DFT results

When Ca₂LaPt₂PdGa₃ in Amm2, No. 38 (P = 9 GPa) is calculated with HSE, the mean density of states in a window of roughly ±0.2 eV centred on E_F is 0.426 states/eV per atom. We ran HISS on UAsS in I4/mmm, No. 139 and found that its calculated band gap E_g is 0.00 eV. When UAsS (P4/nmm) is measured, the band gap is 0 eV (a metal, no gap). We ran BEEF-vdW on YPd in Cmcm and found that its atomic volume is 22.9 A^3/atom. When Mg₄Sb₂N in I4/mmm, No. 139 (constrained to the Mg₄Bi₂N lattice) is calculated with HSE03, the mean density of states in a window of roughly ±0.2 eV centred on E_F is 0.342 states/eV per atom. When Pt₃FeNi₄ in Pmm2, No. 25 is calculated with PBEsol+DMFT, the largest long-lived d-shell local moment in the paramagnetic state is 2.583 μB and the largest instantaneous d-electron local moment is 2.827 μB. We ran HSE on Hf₂Sn in I4/mmm, No. 139 (+3% biaxial strain parallel to (001)) and found that its calculated band gap E_g is 0.00 eV. We ran r2SCAN+SOC on Co₄PtNi in P6̄m2, No. 187 and found that its mean density of states in a window of roughly ±0.2 eV centred on E_F is 0.593 states/eV per atom, its maximum atom-resolved spin moment is 1.952 μB and its largest magnitude of the atomic orbital moment μ_L is 0.077 μB. We ran BEEF-vdW on Co₂CuAl₃ in P4/mmm, No. 123 (+1.5% biaxial strain parallel to (100), zero out-of-plane strain) and found that its mean density of states in a window of roughly ±0.2 eV centred on E_F is 0.465 states/eV per atom, its energy relative to the unstrained structure is 5.557 meV/atom and its mean biaxial stress (tension positive) is 4.670 GPa. When In₃Se₄ in R3̄m, No. 166 (P = 1 GPa) is calculated with HSE06+D3(BJ), the atomic volume is 23.6 A^3/atom. We ran WC on YTaO₄ in P4̄m2, No. 115 and found that its calculated band gap E_g is 2.34 eV. Measurements on YTaO4 (phase not stated) find an optical gap of 5.1 eV (absorbance spectrum). We ran GGA-PBEsol on MgHg₂Zn₂S₅ in C222₁, No. 20 and found that its formation enthalpy is -0.66 eV/atom. We ran DFT-LDA on Zr₂Ti₂C₃ in C2/m, No. 12 (remark: doubtful: it includes the strain energy of another functional's geometry) and found that its formation enthalpy is -0.89 eV/atom.